Calculated properties

1. DyRuAsO (P4/nmm): SOGGA DOS within ~0.2 eV of EF 2.046 states/eV per atom, spin polarization near EF -87.69 %, largest local spin magnetic moment μ_spin 4.743 Bohr magnetons; vs observed: DyRuAsO (Pmmn): ordered moment = 7.6 μB (polycrystal, for Dy, 1.5 K, neutron powder diffraction)
2. tetragonal intermetallic Ti4CuGa5(110) surface (P4/m), 4.4 Å slab: PBEsol theoretical electronic band gap 0.00 eV
3. orthorhombic scandium arsenide (Sc3As2) (Pnma), neutral Sc vacancy (site 1 of 3), in the arsenic-rich limit, using a cell of 40 atoms: r2SCAN defect formation energy 0.40 eV
4. tetragonal intermetallic TiPd2(001) surface (I4/mmm), 17.2 Å slab: r²SCAN+SOC theoretical electronic band gap 0.00 eV
5. tetragonal intermetallic Pt2Pd3Cu(101) surface (P4/mmm), 10.7 Å slab: TASK DOS within ~0.2 eV of EF 1.338 states/eV per atom
6. tetragonal intermetallic Ti2CoGa (P4/mmm): PBEsol DOS within ~0.4 eV of EF 1.026 states/eV per atom
7. Ti2Co2Ni2GaAl (P-4m2), neutral Co-on-Ti antisite (site 2 of 2), 32-atom cell: r2SCAN (remark: doubtful) M_tot per cell 16.21 Bohr magnetons
8. ZnYPS, two-dimensional structure: HSE06 E_vac − E_CBM 4.77 eV
9. vacancy-ordered double perovskite ZrRb2Cl6, neutral interstitial H, 36-atom host supercell: r2SCAN greatest distance moved by any host atom 0.580 Å
10. Ca2Pt4AgGa3 (P-4m2), neutral Ga vacancy (8-fold site), 30-atom cell: MS-B86bl DOS within ~0.4 eV of EF 0.327 states/eV per atom
11. CsK3Na4Se2Te2 (I4mm): PET-OMat-S (machine-learned potential) G_VRH 9.27 GPa, modulus of elasticity (Hill average) 23.56 GPa, highest zone-center phonon frequency of the computed cell 200.9 cm-1, excess enthalpy over a mechanical mixture of P4mm K2Na2SeTe and P4mm Cs2Na2SeTe 6.351 meV atom⁻¹, Hill-averaged Poisson ratio 0.270, isotropic aggregate VP 3.107 km/s
12. HfPtSe2Te2 (P-3m1), neutral Hf vacancy, 24-atom cell: rVV10 DOS within ~0.4 eV of EF 0.422 states/eV per atom
13. trigonal cesium scandium mercury fluoride (CsScHgF6) (P312): SevenNet-0+D3(BJ) (machine-learned potential) incompressibility 24 GPa
14. zirconium palladium hydride (Zr2PdH2), (100)-cut slab, thickness ≈ 8 Å, O substituted for the outermost H: r2SCAN DOS within ~0.2 eV of EF 0.497 states/eV per atom
15. Hf2Pd9Sn (P4/mmm), Au substituting for Pd (site 1 of 4), 1 in 18: PET-OMat-S (machine-learned potential) substitutional energy 0.76 eV
16. MgCeNi4 (F-43m): PBEsol unit-cell edge length a 6.926 Å